compound; symmetry; system; theory; remark; result; expt.
trigonal ordered In0.5Ga0.5Sb0.5As0.5; P3m1, #156; -; optB88-vdW; -; volume 30 Å3/atom; -
orthorhombic ordered In0.4Ga0.2Al0.4As; Imm2, #44; -; PET-OMat-S (machine-learned potential); -; ΔEf -0.3 eV/atom; -
trigonal ordered HgS0.5Se0.5; P3m1, #156; -; DFT (PBE); doubtful: it includes the strain energy of another functional's geometry; ΔEf -0.2 eV/atom; -
body-centered cubic V; -; at 3 GPa; DFT (PBEsol); -; "cell length a 2.944 Å; ρ_calc 6.629 g cm⁻³; ⟨dNN⟩ 2.550 Å; minimum first-shell coordination distance d_min of V 2.550 Å; maximum distance from V to its first-shell neighbors 2.550 Å; ΔV/V -1.458 %"; "V (Im-3m) at ambient pressure: density 6.1 g/cm³ (293 K); V (bcc, Im-3m) at ambient pressure: a = 3.04 Å"
Sc2Se2Te; R3m; -; PBE+D3(BJ); -; "cell length a 3.880 Å; lattice constant c 28.38 Å; ρ_calc 5.056 g cm⁻³; ⟨dNN⟩ 2.727 Å; minimum first-shell coordination distance d_min of Te 2.800 Å; maximum distance from Te to its first-shell neighbors 2.800 Å"; -
tetragonal YSc2N3; I4/mmm, #139; +1.6% (001) biaxial strain; BLYP; -; volume 13 Å3/atom; -
tetragonal LuPO4; I41/amd, #141; same cell size and shape as LaPO4; PBE0+D3(BJ)-ATM; -; calculated Eg 7.0 eV; -
SnCdTe2; -; 2D sheet; DFT (PBEsol); -; calculated Eg 1.1 eV; -
tetragonal Ca2OS; P-4m2, #115; -; DFT (LDA); -; volume 17 Å3/atom; -
GeSi4C5; R3m; -; GFN1-xTB (tight binding); -; lowest ω_opt(Γ) (< 0 if imaginary) 117.2 1/cm; -
cubic ordered Al0.75Ga0.25Sb; P-43m, #215; -2% (001) biaxial strain; DFT (PBEsol); -; "ρ_calc 4.653 g cm⁻³; ⟨dNN⟩ 2.641 Å; minimum first-shell coordination distance d_min of Ga 2.637 Å; maximum distance from Ga to its first-shell neighbors 2.637 Å; lattice strain Δd/d0 of the (001) planes 1.922 %"; -
ZrSe2; Fm-3m; -; GFN1-xTB (tight binding); -; "density of states within about 0.2 eV of the Fermi energy 1.062 states/eV per atom; mean Fermi speed 1.328 10⁵ m/s; energy relative to the P42/nmc phase 25.57 meV/atom"; -
monoclinic Ta2W2MoN5; C2, #5; at 6 GPa; DFT (PBEsol); -; "cell length a 6.375 Å; cell length b 4.962 Å; lattice constant c 6.400 Å; ρ_calc 14.69 g cm⁻³; ⟨dNN⟩ 2.167 Å; minimum first-shell coordination distance d_min of N 2.161 Å"; -
monoclinic ordered WS1.75Te0.25; Cm, #8; +1.6% strain applied along the [100] axis; HSE06@PBE; -; calculated Eg 1.3 eV; -
hexagonal NaSrP; P-62m, #189; -; DFT (PBEsol); without LO-TO splitting; ω_max(Γ) 254 1/cm; -
TaW3GeSi7; Cm; +4.5% uniaxial strain along [010], other dimensions held; DFT (r2SCAN); doubtful: the average over energy may be far from the value at the Fermi level itself, and can even change the other way; density of states within about 0.4 eV of the Fermi energy 0.196 states/eV per atom; -
AuTeI; P21/c; +1.5% biaxial strain in the (010) plane; PBE+D3(BJ); -; "cell length a 7.149 Å; cell length b 7.422 Å; lattice constant c 7.533 Å; ρ_calc 7.790 g cm⁻³; ⟨dNN⟩ 2.683 Å; minimum first-shell coordination distance d_min of Te 2.670 Å"; AuTeI (P21/c): a = 7.313, b = 7.624, c = 7.255 Å (crystal structure determination, on the paper's own axes)
orthorhombic CaAl2HfO6; Imm2, #44; +1.2% strain applied along the [100] axis; HSE06@PBE; -; calculated smallest direct gap 6.055 eV; -
cubic spinel Ge3N4; -; -; MACE-MPA-0+D3(BJ) (machine-learned potential); -; volume 10 Å3/atom; -
hexagonal BN; P-6m2, #187; +3% (0001) biaxial strain; r2SCAN+rVV10; -; calculated Eg 4.7 eV; unstrained BN (P-6m2): optical gap 6.04 eV (deep-UV cryogenic micro-photoluminescence of the exciton)
tetragonal AgCuAl2; P4mm, #99; same cell size and shape as AgCuIn2; PBE+SOC; -; density of states within about 0.2 eV of the Fermi energy 0.429 states/eV per atom; -
rhombohedral MnSe; R-3m, #166; -1% (0001) biaxial strain; MACE-MPA-0 (machine-learned potential); -; volume 20 Å3/atom; unstrained MnSe (P63mc): volume 24.70 Å³/atom (diffraction)
CaF2-type NiSi2; -; -; DFT (PBE); -; ΔEf -0.3 eV/atom; formation enthalpy -94.2 kJ/mol (298 K)
EuPt4In2Al2; P63/mmc; -; PBE+U; -; volume 20 Å3/atom; -